Computed values

Calculations on Cu4Ga [I4/m] with DFT-r2SCAN yield a V/N of 12.0 Å³/atom.
In the lab, HgLi (Pm-3m) shows a volume of 17.76 Å³/atom (diffraction). With DFT-r2SCAN, we obtain for B2 HgLi a V/N of 17.9 Å³/atom.
Calculations on SmMg3CuCd [Cmmm] with DFT-r2SCAN yield a V/N of 21.9 Å³/atom.
Calculations on α-hafnium tungstate with r²SCANh yield a V/N of 17.4 Å³/atom.
Calculations on AlGeO6Sb [P42nm] with DFT-r2SCAN yield a V/N of 9.9 Å³/atom.
With r²SCAN+rVV10, we obtain for Te3Tl [P4/mbm] a V/N of 32.4 Å³/atom.
Calculations on F7Zr2 [P21/m] with DFT-PBE yield a V/N of 15.0 Å³/atom.
With r²SCAN+rVV10, we obtain for F4I2Ru [C2/m] a V/N of 19.2 Å³/atom.
Measurements on Mn (I-43m) find a volume of 12.20 Å³/atom (diffraction). With DFT-r2SCAN, we obtain for Mn [Cmcm] a V/N of 14.7 Å³/atom.
With r²SCAN+rVV10, we obtain for FeHNiO4 [Pc] a V/N of 8.2 Å³/atom.
Calculations on Ni4Ta3W [P4/mmm] with DFT-r2SCAN yield a V/N of 13.9 Å³/atom.
When KIO3 (P1) is measured, the volume is 17.78 Å³/atom (diffraction). Calculations on rhombohedral potassium iodate [R3m] with DFT-PBE yield a V/N of 19.1 Å³/atom.
With PBE0, we obtain for AlF6Li2Na [P42/n] a V/N of 9.9 Å³/atom.
Calculations on FS2Ti2 [I4/mmm] with DFT-PBE yield a V/N of 15.3 Å³/atom.
With DFT-r2SCAN, we obtain for Ni5PdSbTe2 [I4mm] a V/N of 16.2 Å³/atom.
Calculations on BaBiF5 [P4/nmm] with DFT-r2SCAN yield a V/N of 15.2 Å³/atom.
Calculations on CoGe3Ni3Sb [Pm] with DFT-r2SCAN yield a V/N of 14.2 Å³/atom.
Calculations on BaP2Ru2 [I4/mmm] with r²SCAN+rVV10 yield a V/N of 19.6 Å³/atom.
Calculations on FeO5Rb2V [P21] with DFT-HSE06 yield a V/N of 19.9 Å³/atom.
Calculations on H4O9Sr3Tc2 [C2] with r²SCAN+rVV10 yield a V/N of 10.7 Å³/atom.
In experiments on WS2 (R3m), the volume is 17.74 Å³/atom (diffraction). With DFT-PBE, we obtain for WS2 [Pm] a V/N of 21.6 Å³/atom.
Calculations on SrYbGa4H4 [P-3m1] with DFT-r2SCAN yield a V/N of 14.6 Å³/atom.
Experimentally, B2O3 (P3121) has a volume of 9.05 Å³/atom (diffraction). With DFT-HSE06, we obtain for B2O3 (boric oxide) [Fmm2] a V/N of 12.1 Å³/atom.
With DFT-PBE, we obtain for Er2Ir3PtSi4 [P-4m2] a V/N of 16.8 Å³/atom.